Computed values

trigonal Zr3S2Se4 (space group P-3m1), +2% (0001) biaxial strain
functional: rVV10+SOC
mean atomic volume: 25.8 Å^3/atom

rhombohedral LaK2RbBr6 (space group R3), +1% (0001) biaxial strain
functional: DFT-LDA
mean atomic volume: 37.5 Å^3/atom

tetragonal Au4Lu (space group I4/mmm)
functional: GGA-PBEsol
mean atomic volume: 19.3 Å^3/atom

monoclinic PtMoGe (space group P21/m)
functional: GGA-PBEsol
mean atomic volume: 15.2 Å^3/atom

trigonal CrWTiC3 (space group P3m1)
functional: HSE06 hybrid DFT
mean atomic volume: 9.8 Å^3/atom

orthorhombic IrV (space group Pmma)
functional: r2SCAN meta-GGA
mean atomic volume: 13.7 Å^3/atom
experiment: IrV (P4/mmm): volume = 13.79 Å³/atom (diffraction)

orthorhombic ordered In0.25Ga0.5Al0.25Sb (space group Amm2), -3% (100) biaxial strain
functional: r2SCAN meta-GGA
mean atomic volume: 29.3 Å^3/atom

cubic gallium oxide (Ga2O3) (space group Ia-3)
functional: PET-OMat-S (machine-learned potential)
mean atomic volume: 10.4 Å^3/atom
experiment: Ga2O3 (C2/m): volume = 10.44 Å³/atom (273 K, diffraction)

rhombohedral ordered Hg0.2Zn0.8S0.2Te0.8 (space group R3m), under uniaxial strain of -0.5% in the [1-100] direction
functional: r²SCAN50+SOC
mean atomic volume: 27.5 Å^3/atom

BaScAuTe3 (space group Cmcm)
functional: MACE-MPA-0 (machine-learned potential)
mean atomic volume: 30.6 Å^3/atom

rhombohedral B6Si (space group R-3m)
functional: HISS
mean atomic volume: 9.2 Å^3/atom
experiment: B6Si (Pm-3m): volume = 10.06 Å³/atom (diffraction)

orthorhombic GeHfO4 (space group Cmmm)
functional: SevenNet-0 (machine-learned potential)
mean atomic volume: 11.2 Å^3/atom
experiment: GeHfO4 (I41/a): volume = 10.34 Å³/atom (diffraction)

hexagonal CuLuSi (space group P63mc)
functional: PET-OMat-S (machine-learned potential)
mean atomic volume: 17.3 Å^3/atom
experiment: CuLuSi (P63/mmc): volume = 17.33 Å³/atom (diffraction)

trigonal Zn3Hg2CdS6 (space group P3m1)
functional: GGA-PBEsol
mean atomic volume: 22.0 Å^3/atom

Rh2PtAl3 (space group P4/mmm)
functional: r2SCAN meta-GGA
mean atomic volume: 13.6 Å^3/atom

tetragonal Al2AuZr2 (space group P4/mbm)
functional: EAM (force field)
mean atomic volume: 20.3 Å^3/atom

Ba2MgMoO6 (space group Fm-3m)
functional: PET-MAD-S 1.6+D3(BJ) (machine-learned potential)
mean atomic volume: 13.1 Å^3/atom

tetragonal AuAg (space group P4/nmm)
functional: MACE-MPA-0 (machine-learned potential)
mean atomic volume: 18.0 Å^3/atom

orthorhombic MoTi2Hf (space group Immm)
functional: r2SCAN meta-GGA
mean atomic volume: 17.9 Å^3/atom

SrSn2Sb2 (space group C2/m)
functional: PET-OMAD-S (machine-learned potential)
mean atomic volume: 31.5 Å^3/atom

tetragonal RhLaSi3 (space group I4mm)
functional: DFT-LDA
mean atomic volume: 17.4 Å^3/atom

rhombohedral Ag3Cs3P2 (space group R-3m)
functional: BLYP
remark: doubtful: it relaxed to a cell whose proportions differ from the given one's by over 8%
mean atomic volume: 36.8 Å^3/atom

cubic PbMg6O8 (space group Fm-3m)
functional: r²SCAN+rVV10
mean atomic volume: 10.6 Å^3/atom

cubic SnAg7 (space group Fm-3m), +1% (111) biaxial strain
functional: r²SCAN+SOC
mean atomic volume: 18.2 Å^3/atom

Mg2CdPd3Zn2 (space group Immm)
functional: HSE06 hybrid DFT
mean atomic volume: 15.9 Å^3/atom

Sr2IrCd (space group Cm)
functional: DFT-LDA
mean atomic volume: 31.2 Å^3/atom

γ-triphosphorus pentanitride, under uniaxial strain of -3% in the [100] direction
functional: PET-MAD-S 1.6 (machine-learned potential)
mean atomic volume: 9.2 Å^3/atom
experiment: unstrained P3N5 (Imm2): volume = 9.25 Å³/atom (diffraction)

tetragonal GaNi2Ti (space group P4/mmm)
functional: r²SCAN+rVV10
mean atomic volume: 12.6 Å^3/atom
experiment: GaNi2Ti (Fm-3m): volume = 12.71 Å³/atom (diffraction)

orthorhombic PtRh3Ir2Ti2 (space group Fmmm)
functional: HSE06 hybrid DFT
mean atomic volume: 14.0 Å^3/atom

Nb3Te (space group Pm-3n)
functional: PET-OMAD-S (machine-learned potential)
mean atomic volume: 17.9 Å^3/atom

Ta3NbCo4Ge4 (space group P-43m), +0.5% uniaxial strain along [110]
functional: r²SCAN+rVV10
mean atomic volume: 15.1 Å^3/atom

tetragonal MgCaBa (space group P4/nmm)
functional: r²SCAN+SOC
mean atomic volume: 42.4 Å^3/atom